Simulation summary

* rhombohedral Sn4C3Ge [R3m]: DFT-r2SCAN density of states within about 0.2 eV of the Fermi level 0.159 states/eV per atom
* tetragonal ordered HfSn0.5Si0.25Ge0.25O4 [P-4m2]: mBJ mean electron mass 0.60 electron masses
* tetragonal Ti2CN [P4/mmm], Ti-site W (next to 4 C and 2 N), 1 of 16 replaced: optB88-vdW (remark: doubtful: it includes the strain energy of another functional's geometry) substitution energy 2.17 eV
* tetragonal W2B(101) [I4/mcm], thickness t = 7.2 Å: PET-MAD-S 1.6 (machine-learned potential) surface energy 3.52 J/m²
* rhombohedral ordered In0.4Ga0.6As [R3m]: DFT-PBE lattice constant a 4.192 Å, lattice constant c 51.45 Å
* argutite (GeO2), (110) surface, thickness t = 12.5 Å: PET-MAD-S 1.6 (machine-learned potential) surface energy 1.12 J/m²
* RuMnO4 [Cmmm]: DFT-PBEsol (remark: doubtful) density of states within about 0.2 eV of the Fermi level 0.482 states/eV per atom, spin polarisation near the Fermi level 14.96 %, largest spin moment on one atom 2.502 μB
* trirutile Ta2MgO6: HSE06@PBE calculated band gap 4.71 eV [experiment: optical gap = 4.28 eV (at an unstated temperature, from the absorption edge in transmission, on a single crystal)]
* trigonal Hf2CrCN2(11-20) [P3m1], thickness t = 4.8 Å: DFT-PBEsol calculated band gap 0.00 eV
* beta-TaNO(001) [P21/c], thickness t = 7.6 Å: MACE-MPA-0 (machine-learned potential) surface energy 1.35 J/m²
* orthorhombic CrTa2Si6(001) [C222], thickness t = 12.9 Å: MACE-MPA-0 (machine-learned potential) surface energy 1.93 J/m²
* trigonal NiPdCo(11-20) [P3m1], thickness t = 6.5 Å: DFT-PBEsol density of states within about 0.2 eV of the Fermi level 1.181 states/eV per atom, spin polarisation near the Fermi level -66.74 %, largest spin moment on one atom 1.991 μB
* In2GaAlSb4 [P3m1], Mg substituting for In (site 1 of 2), under -2.4% of biaxial strain in the (0001) plane (on the ordered crystal's own axes), 1 in 8: DFT-PBE (remark: doubtful: it includes the strain energy of another functional's geometry) substitution energy -0.37 eV
* Cr4GaAlC2 [P-6m2]: WC density of states within about 0.4 eV of the Fermi level 0.912 states/eV per atom
* GaS, neutral vacancy on the S sublattice in a sheet, 36 atoms per supercell: DFT-PBE electron affinity 4.77 eV
* marcasite-type NiSb2(010), thickness t = 12.5 Å: DFT (LDA) density of states within about 0.2 eV of the Fermi level 0.550 states/eV per atom